DFT results

ScMg17Ge9 (I-4m2) by r2SCAN meta-GGA -> magnetic moment per atom 0.00 Bohr magnetons per atom
MnPdTeO6 (P312) by r²SCAN+U -> magnetic moment per atom 0.00 Bohr magnetons per atom
Ta10Te5Se14 (R3) by r²SCAN+rVV10 (remark: the magnetic order is undecided) -> magnetic moment per atom 0.00 Bohr magnetons per atom
InSbSe3 (R-3) by r²SCAN+rVV10 -> magnetic moment per atom 0.00 Bohr magnetons per atom
TlScInO2 (R-3m) by r2SCAN meta-GGA -> magnetic moment per atom 0.00 Bohr magnetons per atom
TlGa2AlAs4 (I-4) by HSE06 hybrid DFT -> magnetic moment per atom 0.00 Bohr magnetons per atom
Fe2PdCu (P4mm) by r2SCAN meta-GGA -> magnetic moment per atom 1.56 Bohr magnetons per atom
Lu3Bi2O5Cl5 (P21/m) by PBE0 -> magnetic moment per atom 0.00 Bohr magnetons per atom
Ta2Os5GeB2 (P4/mbm) by DFT (PBEsol) -> magnetic moment per atom 0.00 Bohr magnetons per atom
KTa11B4Bi2 (Pmmm) by r2SCAN meta-GGA -> magnetic moment per atom 0.00 Bohr magnetons per atom
TlAuS2 (P4212) by r2SCAN meta-GGA -> magnetic moment per atom 0.00 Bohr magnetons per atom
Ba2SrAl2As2P2 (C2/c) by r2SCAN meta-GGA -> magnetic moment per atom 0.00 Bohr magnetons per atom
Li2ZnSnS4 (Pc) by r2SCAN meta-GGA -> magnetic moment per atom 0.00 Bohr magnetons per atom
full-Heusler Fe2NbGa (Fm-3m) by r²SCAN+rVV10 -> magnetic moment per atom 0.00 Bohr magnetons per atom
CsCuHfS3 (P21/m) by r2SCAN meta-GGA -> magnetic moment per atom 0.00 Bohr magnetons per atom
MnCoNiGe (P42/mmc) by r2SCAN meta-GGA -> magnetic moment per atom 1.36 Bohr magnetons per atom; vs expt.: MnCoNiGe (alloy, Fm-3m): saturation moment per atom 1.025 μB (5 K, magnetisation isotherm to 50 kOe)
V5S9 (P-1) by r2SCAN meta-GGA (remark: the magnetic order is undecided) -> magnetic moment per atom 0.50 Bohr magnetons per atom
BaIrAl4Si2 (P4/mmm) by r2SCAN meta-GGA -> magnetic moment per atom 0.00 Bohr magnetons per atom
TlZnScSe3 (Cmcm) by HSE06 hybrid DFT -> magnetic moment per atom 0.00 Bohr magnetons per atom
Zn2InAl3Se8 (P1) by r²SCAN+rVV10 -> magnetic moment per atom 0.00 Bohr magnetons per atom
Ni9Al2O12 (C2/m) by r²SCAN+U -> magnetic moment per atom 0.00 Bohr magnetons per atom
GdNi3 (P3m1) by r2SCAN meta-GGA -> magnetic moment per atom 1.64 Bohr magnetons per atom; vs expt.: GdNi3 (R-3m): saturation moment per atom 1.655 μB (polycrystal, 2 K, SQUID hysteresis loops)
CdBeSeS (Cc) by r²SCAN+rVV10 -> magnetic moment per atom 0.00 Bohr magnetons per atom
MgGe2TeSe2 (P-3m1) by r²SCAN+rVV10 -> magnetic moment per atom 0.00 Bohr magnetons per atom
KTh2Sb3 (P-3m1) by r²SCAN+rVV10 -> magnetic moment per atom 0.00 Bohr magnetons per atom
Ga2CrTe3 (R3m) by r²SCAN+D4 (remark: the magnetic order is undecided) -> magnetic moment per atom 0.00 Bohr magnetons per atom
Sr3BiCuTi3O12 (Cc) by r2SCAN meta-GGA -> magnetic moment per atom 0.00 Bohr magnetons per atom
La6PtI10 (P-1) by r²SCAN+rVV10 -> magnetic moment per atom 0.00 Bohr magnetons per atom
PmB4 (P4/mbm) by r2SCAN meta-GGA (remark: 4f moments left out) -> magnetic moment per atom 0.00 Bohr magnetons per atom
La3CSb (P63/mmc) by r2SCAN meta-GGA -> magnetic moment per atom 0.21 Bohr magnetons per atom
LaTaO4 (P2/c) by r²SCAN0 -> magnetic moment per atom 0.00 Bohr magnetons per atom
Sr4Zn4Ge19 (I-43m) by r2SCAN meta-GGA -> magnetic moment per atom 0.00 Bohr magnetons per atom